Within DFT (r2SCAN), NdYO3 (Cmc21) (remark: 4f moments left out) is found to have a net magnetization of 0.0 μB/atom. cadmium zinc sulfide (CdZnS$_2$) (Pna2$_1$) was studied in a fit to the RPA's screening (on r2SCAN's bands), where its range-separation parameter equals 1.25 Å⁻¹. Within DFT (r2SCAN), VBe2 (Fd-3m) is found to have a largest site-resolved magnetic moment of 0.43 μB, a magnetization of 0.00 T, a Fermi-level spin polarization magnitude of 0.0 % and a ferromagnetic stabilization energy relative to the lowest competing magnetic order of -3 meV per magnetic atom. Within r2SCAN+rVV10, KBiCdO4 (P2/m) (no spin) is found to have a B$_0$ of 62 GPa. Within DFT (PBE), manganese nickel antimonide (Mn$_4$Ni$_3$Sb$_4$) (P-43m) is found to have a largest site-resolved magnetic moment of 3.65 μB, a magnetization of 0.92 T, a Fermi-level spin polarization magnitude of 48 % and a ferromagnetic stabilization energy relative to the lowest competing magnetic order of 107 meV per magnetic atom. YGaO3 (P63/mmc) was studied in hybrid DFT (HSE06), where its theoretical E$_g$^dir equals 4.68 eV. Within G0W0 from r2SCAN, sodium zirconium bromide (Na$_2$ZrBr$_6$) (P2$_1$/c) is found to have a theoretical minimum direct gap minus fundamental gap from G0W0, excluding exciton binding of 0.03 eV. Within DFT (r2SCAN), B4 Hf2 N1 Ta1 (P6$_3$/mmc) is found to have an atomic volume of 10 Å3/atom. Within DD-r2SCANH with spin-orbit coupling, lead thorium fluoride (PbThF$_6$) (P-6) is found to have a DD-r²SCANH direct–fundamental gap difference E$_g$,dir − E$_g$ of 0.38 eV. Within DFT (r2SCAN), intermetallic Ca$_{12}$Ni$_2$Sn$_3$ (I4/mmm) is found to have a density ρ of 3.08 g/cm³, an E$_{hull}$ (compound itself excluded from the hull) of 52 meV atom⁻¹, an atomization energy per atom of 2.97 eV per atom and a density of states at the Fermi level of 0.30 per eV per atom. Within r2SCAN+rVV10, Cl1 P8 (C2/m) is found to have a density ρ of 2.48 g/cm³, an E$_{hull}$ (compound itself excluded from the hull) of 23 meV atom⁻¹ and an atomization energy per atom of 3.41 eV per atom. Within r2SCAN+rVV10, half-Heusler MnPtBi is found to have a largest site-resolved magnetic moment of 4.22 μB, a magnetization of 0.77 T, a Fermi-level spin polarization magnitude of 24 % and a ferromagnetic stabilization energy relative to the lowest competing magnetic order of 98 meV per magnetic atom. BaO2H2(O2) (C2/c) was studied in DFT (r2SCAN), where its theoretical E$_{gap}$ equals 3.6 eV. intermetallic Sc$_3$Cu$_2$Be$_{13}$ (P6/mmm) was studied in DFT (PBE), where its B$_0$ equals 112 GPa. Within DFT (r2SCAN), barium aluminum germanide (Ba$_3$Al$_2$Ge$_3$) (P-62m) is found to have an E$_{hull}$ (compound itself excluded from the hull) of 37 meV atom⁻¹. InTa9O24 (C2/c) was studied in DFT (r2SCAN), where its theoretical E$_{gap}$ equals 3.8 eV. Within r2SCAN+U, Pb2TiReO6 (Pmm2) is found to have an enthalpy of formation of -2.0 eV per atom. potassium chromium arsenide (K$_2$CrAs$_2$) (Cmcm) was studied in DFT (r2SCAN), where its atomic volume equals 29 Å3/atom. Within DFT (r2SCAN), nickel manganese fluoride (NiMn$_2$F$_6$) (P4$_2$/mnm) is found to have an atomic volume of 12 Å3/atom. Within r2SCAN+U, sodium iron oxide (Na$_7$Fe$_3$O$_{10}$) (C2/m) is found to have an enthalpy of formation of -1.6 eV per atom. C1 Si3 Zr5 (P6$_3$/mcm) was studied in DFT (PBE), where its enthalpy of formation equals -0.9 eV per atom. Sr3ZnSb2O9 (P-3m1) was studied in r2SCANh, where its theoretical E$_g$^dir equals 2.67 eV, its theoretical E$_g$^SOC equals 2.51 eV, its density ρ equals 6.24 g/cm³ and its E$_{hull}$ (compound itself excluded from the hull) equals 17 meV atom⁻¹. Ag3TeBr (R3) was studied in r2SCAN+rVV10, where its atomic volume equals 25 Å3/atom. Within r2SCAN+U+rVV10, cesium vanadium bromide (CsVBr$_3$) (P6$_3$/mmc) is found to have an enthalpy of formation of -1.6 eV per atom. Ni5H (I4/m) was studied in DFT (r2SCAN), where its atomic volume equals 9 Å3/atom. Cs2 K1 O6 Os1 (Imm2) was studied in DFT (r2SCAN), where its atomic volume equals 19 Å3/atom. Within DFT (PBE), Cr2S15 (R3) is found to have a density ρ of 2.12 g/cm³, an E$_{hull}$ (compound itself excluded from the hull) of 74 meV atom⁻¹ and an atomization energy per atom of 3.35 eV per atom. intermetallic UMgSn (I4/mmm) was studied in DFT (PBE), where its enthalpy of formation equals 0.0 eV per atom. intermetallic Pd$_4$Pt$_3$Cu$_4$ (C2/m) was studied in DFT (r2SCAN), where its enthalpy of formation equals -0.1 eV per atom. Ag1 La1 O1 S1 (P4/nmm) was studied in DFT (r2SCAN), where its atomic volume equals 19 Å3/atom. As measured, Ag1 La1 O1 S1 (P4/nmm) has a volume of 18.53 Å³/atom (diffraction). Ni6 Se2 Si1 (I4mm) was studied in DFT (r2SCAN), where its density ρ equals 7.77 g/cm³, its E$_{hull}$ (compound itself excluded from the hull) equals 51 meV atom⁻¹, its atomization energy per atom equals 4.51 eV per atom and its density of states at the Fermi level equals 0.47 per eV per atom. yttrium aluminum telluride (YAlTe$_3$) (R3m) was studied in hybrid DFT (HSE06), where its theoretical E$_{gap}$ equals 1.2 eV.